Simulation summary

## cubic perovskite BaNbO3 (Pm-3m), -1% biaxial strain in the (110) plane
DFT-r2SCAN results
volume: 13.6 Å³ per atom
measured: unstrained BaNbO3 (Pm-3m): volume = 13.18 Å³/atom (diffraction)

## CoNiP (P4/nmm), +3% biaxial strain in the (100) plane
HSEsol results
calculated band gap: 0.00 eV

## tetragonal SrSnO3 (I4/mcm), +1.5% biaxial strain in the (001) plane
rigid-ion Morse (force field) results
energy relative to the unstrained cell: 4.926 meV/atom
mean in-plane stress, positive in tension: 3.848 GPa

## MoPt3 (I4/mmm)
DFT-r2SCAN results
formation energy: -0.29 eV per atom